DFT results

InS5ScTe in No. 1 / GGA-PBEsol / density 3.385 g/cm³ / mean distance to the nearest neighbour 2.412 Å / lattice constant a 6.570 Å / lattice constant b 6.611 Å / lattice constant c 6.684 Å / mean distance from the Sc site to its 4 nearest neighbours 2.491 Å
GaIrSrTi in No. 216 / GGA-PBEsol / density 9.416 g/cm³ / mean distance to the nearest neighbour 2.834 Å / lattice constant a 6.545 Å / mean distance from the Sr site to its 8 nearest neighbours 2.834 Å
CGaTa2 in No. 166 / r2SCAN meta-GGA / resistivity times mean free path, ρλ (in the basal plane) 10.44 10⁻¹⁶ Ω m² / resistivity times mean free path, ρλ (along c) 12.37 10⁻¹⁶ Ω m² / energy relative to the R3m structure 110.8 meV/atom
Y2ScAg in P4mm / PET-OMat-S (machine-learned potential) / bulk modulus 47 GPa
MgB2SeS3 in Cm, +0.75% biaxial strain in the (100) plane / PET-OMat-S+D3(BJ) (machine-learned potential) / energy relative to the unstrained cell 0.679 meV/atom / mean in-plane stress, positive in tension 0.849 GPa
KNbS2 in No. 187 / WC / mean electron mass 0.85 m_e
tetragonal HfO2 / DFT-LDA (remark: without LO-TO splitting) / top optical phonon 677 cm-1; vs experimental value: HfO2 (P21/c): highest zone-centre phonon 773 cm⁻¹ (Raman scattering)
CGe2Pt3Zr3 in No. 119 / HSE06 hybrid DFT / calculated smallest direct gap 0.934 eV / hole mass (harmonic mean over directions) 0.324 m_e
LiNa5O6 in No. 155 / GGA-PBEsol / calculated band gap 1.60 eV
BaNb2O6 in No. 123 / LAK (remark: doubtful: it includes the strain energy of another functional's geometry) / energy of formation -3.00 eV/atom
Ba2O7Sb2 in No. 12 / GGA-PBEsol / lowest optical phonon at the zone centre (negative if imaginary) 53.42 cm⁻¹ / mean electronic relative permittivity 3.396 / long-wavelength refractive index (mean over directions) 1.843
AsBaMn in No. 129 / DFT-LDA / net moment 0.56 μB/atom
Ge2Ir2MgY in No. 164 / GGA-PBEsol / energy of formation -0.66 eV/atom
La2OTe2 in No. 72, on the lattice of La2OSe2 / TM / density of states within about 0.2 eV of the Fermi level 0.049 states/eV per atom
AlBNP in No. 25, -2.4% uniaxial strain along [001] / r2SCAN meta-GGA / lattice constant a 2.768 Å / lattice constant b 3.404 Å / lattice constant c 4.682 Å / density 3.116 g/cm³ / mean distance to the nearest neighbour 1.790 Å / shortest distance from Al to its first shell of neighbours 1.905 Å
O4S4SiSn6 in No. 216 / r2SCAN+rVV10 / volume 20.6 Å³/atom
BiLuO3 in No. 148, at 4 GPa / r2SCAN meta-GGA / change in volume -4.095 %
C3NbTa5 in No. 8 / r2SCAN meta-GGA / density of states within about 0.4 eV of the Fermi level 0.367 states/eV per atom / highest zone-centre vibration of the computed cell 680.3 cm⁻¹ / energy of mixing from Nb2C and Ta2C in the P-31m structure -1.127 meV/atom
Ba2SeTe in No. 166 / HSEsol / calculated smallest direct gap 2.596 eV
GeInY2 in No. 38 / HSE03+SOC / calculated band gap 0.00 eV
As2Cl9Cs3 in No. 164 / DFT-LDA / calculated band gap 2.09 eV
In4AlBi3Sb2 in C2 / SCAN+rVV10 (remark: doubtful: it includes the strain energy of another functional's geometry) / energy of formation -0.08 eV/atom
L12-ordered Fe3Pt, -2.4% biaxial strain in the (110) plane / MEAM (force field) / volume 12.3 Å³/atom; vs experimental value: unstrained Fe3Pt (Pm-3m): volume 14.49 Å³/atom (diffraction)
Cs2TeO4 in I4/mmm / mBEEF (remark: doubtful) / mean electron mass 0.82 m_e
cubic perovskite CaNbO3 in No. 221 / MACE-MPA-0 (machine-learned potential) / energy of formation -2.80 eV/atom
tetragonal S2Si, -1.5% uniaxial strain along [001] / DFT-LDA / calculated band gap 3.02 eV
CaAuO2 in C2/m / r2SCAN meta-GGA / lowest optical phonon at the zone centre (negative if imaginary) 76.81 cm⁻¹ / mean lattice thermal conductivity at 300 K 6.399 W/(m K) / mean lattice thermal conductivity at 300 K with a single isotope of each element 6.426 W/(m K)
Al4In3P7 in No. 160, +3.6% uniaxial strain along [1-100] / r2SCAN meta-GGA / lowest optical phonon at the zone centre (negative if imaginary) 38.49 cm⁻¹
CNNbTi in No. 51 / r2SCAN meta-GGA / density of states within about 0.2 eV of the Fermi level 0.318 states/eV per atom
MgZn3S3Se in Amm2, -1% biaxial strain in the (001) plane / GGA-PBEsol / energy relative to the unstrained cell 1.004 meV/atom / mean in-plane stress, positive in tension -0.781 GPa
InKTe2 in No. 119 / WC / calculated smallest direct gap 0.695 eV
Al2CuPdTa2 in No. 12 / GGA-PBEsol (remark: doubtful: two programs disagree under PBEsol) / density of states within about 0.2 eV of the Fermi level 0.673 states/eV per atom